DFT results

When neutral antisite aluminum on the copper sublattice (Al_Cu) in LiCuAl₂Se₄ (space group I-4, no. 82) (64 atoms per supercell) is calculated with r²SCAN+D3(BJ), the theoretical maximum bandgap in the neighbourhood of the Fermi energy is 1.482 eV and the theoretical occupied-unoccupied gap is 0.627 eV.
We ran PBEsol+DMFT on CoNi₂RuCu₃ (space group Imm2, no. 44) and found that its largest local d moment surviving at long times in the paramagnet is 1.247 μ_B, its largest equal-time local magnetic moment of any d shell is 1.710 μ_B and its quasi-particle mass in units of the bare band mass is 2.559.
We ran GGA-PBEsol on the YScO₄ (010) surface (space group Cm, no. 8) (thickness t = 5.3 Å) and found that its E_vac − E_CBM is 1.58 eV.
When the neutral zinc vacancy (V_Zn) (site 2 of 3) in Y₂AgZn₄Al₃ (space group P-4m2, no. 115) (30-site supercell, all Δμ = 0 relative to the elemental phases) is calculated with GGA-PBEsol (remark: doubtful), the energy of formation is 0.87 eV.
We ran GGA-PBEsol on HfZrIn2N4 (space group Imma) and found that its cell volume per atom is 12.2 Å^3/atom.
We ran r²SCAN on RaIrPtO₆ (space group P312, no. 149) and found that its formation energy per atom is -1.28 eV atom⁻¹.
When Zr₅Ta₃Co₂Ni₂ (space group Cm, no. 8) is calculated with r²SCAN, the density is 10.02 g/cc, the avg. NN distance rNN is 2.619 Å, the lattice parameter along the a axis is 8.999 Å, the unit cell dimension b is 5.177 Å, the cell length c is 8.782 Å and the β (conventional cell) is 90.57 °.
When Co2NiCuAl4 (space group Amm2) is calculated with HSE06, the density of states within about 0.4 eV of the Fermi energy is 0.283 states/eV per atom.
We ran GGA-PBEsol on Ba₂UMnO₆ (space group Fm-3m, no. 225) and found that its lattice parameter along the a axis is 8.359 Å, its density is 7.546 g/cc, its avg. NN distance rNN is 2.261 Å and its mean separation ⟨d⟩ between oxygen and its 2 closest neighbors is 2.090 Å. In the lab, it shows a = 8.52 Å (experimental value quoted from Galasso).
When BaRa₂Al₃Si₃H₃ (space group R3, no. 146) is calculated with r²SCAN, the formation energy per atom is -0.48 eV atom⁻¹.
We ran GGA-PBEsol on the Y₂Hf₂Ir₃ (10-11) surface (space group R-3m, no. 166) (thickness t = 11.7 Å) and found that its density of states within about 0.2 eV of the Fermi energy is 0.614 states/eV per atom.
We ran r²SCAN on Cu₄SiGeS₆ (space group P1, no. 1) and found that its theoretical energy band gap is 0.79 eV.
When Pb substituting for Al in AlBiS2 (space group C2/m) (1 in 8) is calculated with HSE06 (remark: doubtful), the energy of substitution is 3.75 eV.
We ran SCAN+rVV10 on the TiNbMoCo (010) surface (space group Imm2, no. 44) (thickness t = 8.5 Å) and found that its density of states within about 0.2 eV of the Fermi energy is 1.066 states/eV per atom.
We ran LDA on a selenium substitutional on vanadium (Se_V) in tetragonal lanthanum vanadate (1 of 8 replaced) (remark: doubtful: it includes the strain energy of another functional's geometry) and found that its energy of substitution is 8.72 eV.
We ran GGA-PBEsol on La₂Ni₂Ga (space group C2/c, no. 15) and found that its density of states within about 0.2 eV of the Fermi energy is 0.701 states/eV per atom.
We ran GGA-PBEsol on the Co₂WSi₂ (100) surface (space group I4/mmm, no. 139) (thickness t = 3.5 Å) and found that its density of states within about 0.2 eV of the Fermi energy is 1.037 states/eV per atom, its near-EF spin polarization is 3.59 % and its largest local spin magnetic moment μ_spin is 0.654 μ_B.
When the neutral beryllium vacancy (V_Be) (12-fold site) in Be₁₇Hf₂ (space group R-3m, no. 166) (Be-rich case, periodic cell with 38 atoms) is calculated with GGA-PBEsol, the energy of formation is 2.01 eV.
We ran PET-OMat-S (machine-learned potential) on Ni₂AgSn₄ (space group R-3m, no. 166) (remark: without LO-TO splitting) and found that its highest-frequency Γ mode without LO–TO splitting is 184 cm^-1.
We ran r²SCAN on the neutral niobium vacancy (V_Nb) (site 2 of 3) in Nb₇Rh (space group R-3m, no. 166) (Rh-rich case, periodic cell with 32 atoms) and found that its energy of formation is 2.45 eV.
When the Ba₂AuP (110) surface (space group Fm-3m, no. 225) (thickness t = 11.0 Å) is calculated with r²SCAN, the ionization energy is 2.98 eV.
When Ag substituting for In in Hf6FeIn2 (space group P-62m) (1 in 6) is calculated with GGA-PBEsol (remark: doubtful), the energy of substitution is 0.89 eV.
When a molybdenum substitutional on silicon (Mo_Si) (12-fold site) in titanium disilicide (TiSi₂) (space group C2/c, no. 15) (1 of 20 replaced) is calculated with r²SCAN, the energy of substitution is 1.20 eV.
We ran PET-OMAD-S (machine-learned potential) on Ga2SiSe (space group I-42d) and found that its bulk elastic modulus is 59 GPa.
When the (001) surface of K2VBr6 (space group C2/m) (11.8 Å film) is calculated with HISS, the theoretical energy band gap is 2.46 eV.
When the (001) facet of cesium borohydride (CsBH₄) (space group F-43m, no. 216) (thickness t = 7.2 Å) is calculated with HLE17, the theoretical lowest direct bandgap is 7.031 eV.
When the (010) surface of V2Ti2O7 (space group P-1) (10.0 Å film) is calculated with r²SCAN, the total magnetic moment per atom is 0.36 μB/atom.
When ordered CdS₀.₆Te₀.₄ (space group Imm2, no. 44) is calculated with SevenNet-l3i5+D3(BJ) (machine-learned potential), the formation energy per atom is -0.53 eV atom⁻¹.
When the CaAlSiH (11-20) surface (space group P3m1, no. 156) (thickness t = 6.2 Å) is calculated with HSE06, the E_vac − E_CBM is 3.61 eV.
We ran HSE06 on SrCeI₄ (space group C2/c, no. 15) and found that its density of states within about 0.4 eV of the Fermi energy is 0.099 states/eV per atom, its near-EF spin polarization is 17.47 % and its largest local spin magnetic moment μ_spin is 1.095 μ_B.
When Pb₄CdS₃Se₂ (space group R3m, no. 160) is calculated with LDA, the direction-averaged hole mass mh (harmonic mean) is 0.197 m0.
We ran LDA on the YZnRhGe₂ (100) surface (space group I-4m2, no. 119) (thickness t = 6.0 Å) (remark: doubtful) and found that its density of states within about 0.2 eV of the Fermi energy is 0.576 states/eV per atom.